Simulation summary

Compound, Space group, System, Functional, Result, experimental value
Co4NaO8, "I4/m, #87", "double counting: following, kelvin: 600", "PBEsol+DMFT at 600 K, paramagnetic", "paramagnet's gap by DMFT 0.0 eV; mass enhancement by DMFT 1.9; electronic heat capacity coefficient γ by DMFT, per formula unit 99.7 mJ/(mol K²); paramagnet's largest lasting local moment along one axis by DMFT 0.5 μB; largest instantaneous local moment along one axis by DMFT 1.46 μB", -
Ac2NiCoO6, R-3, -, r²SCAN, largest atomic moment 1.44 μB; magnetisation 0.29 T; lead of parallel spins over the best other order 32 meV per magnetic atom, -
Na4O3H2, "Pbam, #55", -, r2SCAN+rVV10, magnetic moment 0.00 μB/atom, -
B3O4F, "Pna21, #33", -, QSGW, calculated band gap 13.76 eV, -
HgAgCsSe2, "Cmme, #67", -, HSE, calculated least direct gap 1.40 eV, -
imiterite HgAg2S2, -, -, GGA-PBE, volume 21.3 Å³/atom, volume = 20.34 Å³/atom (diffraction)
Mg3NiO4, Pm-3m, -, r2SCAN+U, largest atomic moment 1.65 μB; magnetisation 0.00 T; lead of parallel spins over the best other order -138 meV per magnetic atom, -
RbZn2BO3F2, "R32, #155", -, r2SCAN+rVV10, bulk modulus 40 GPa, -
ZnRuCaP2, "P4/nmm, #129", no spin, r²SCAN, density 4.90 g/cm³; cohesive energy 4.14 eV/atom; states at Fermi level 0.22 per eV per atom, -
NbS4, "P-1, #2", -, HSEsol, calculated band gap 1.48 eV, -
PaRa2SbO6, "R3, #146", -, r²SCAN, formation energy -2.87 eV/atom, -
ZnSrSi2N4, "P6322, #182", -, r²SCAN, magnetic moment 0.00 μB/atom, -